First-principles data

Task: estimate the r²SCAN result for NbRh3 in Pm-3m (-3% biaxial strain in the (110) plane) (remark: without LO-TO splitting).
Answer: highest optical phonon frequency at Γ 265 cm^-1

Task: estimate the PBEsol result for alpha-Ga2O3 (remark: without LO-TO splitting).
Answer: highest optical phonon frequency at Γ 669 cm^-1
Experiment gives Ga2O3 (corundum, R-3c) a highest zone-centre phonon of 686.7 cm⁻¹ (film, Raman scattering).

Task: estimate the r²SCAN result for CuKCl2 in I-42d (remark: without LO-TO splitting).
Answer: highest optical phonon frequency at Γ 263 cm^-1

Task: estimate the rev-vdW-DF2 result for CuPd2V in P4/mmm (remark: without LO-TO splitting).
Answer: highest optical phonon frequency at Γ 259 cm^-1

Task: estimate the PBEsol result for ordered Ba2SeBr0.5Cl1.5 in Cm (keeping the Sr4Se2BrCl3 lattice) (remark: without LO-TO splitting).
Answer: highest optical phonon frequency at Γ 217 cm^-1

Task: estimate the r²SCAN result for TiRb2Br4Cl2 in I4/mmm (remark: without LO-TO splitting).
Answer: highest optical phonon frequency at Γ 343 cm^-1

Q: What does PET-OMAD-S (machine-learned potential) give for NiAs-type CuSn in P6_3/mmc (remark: without LO-TO splitting)?
A: The highest optical phonon frequency at Γ is 233 cm^-1.

Task: estimate the PBEsol result for WB2 in Pmmn (remark: without LO-TO splitting).
Answer: highest optical phonon frequency at Γ 791 cm^-1

Q: What does PBEsol give for Ta4WTi in P4/mmm (remark: without LO-TO splitting)?
A: The highest optical phonon frequency at Γ is 213 cm^-1.

Q: What does PBEsol give for HgCdSe2 in Pmc21 (remark: without LO-TO splitting)?
A: The highest optical phonon frequency at Γ is 188 cm^-1.

Task: estimate the HSE06 result for GaCoRuTi in F-43m (at 2 GPa) (remark: without LO-TO splitting).
Answer: highest optical phonon frequency at Γ 279 cm^-1

Q: What does r²SCAN give for AlRhRuTi in F-43m (remark: without LO-TO splitting)?
A: The highest optical phonon frequency at Γ is 324 cm^-1.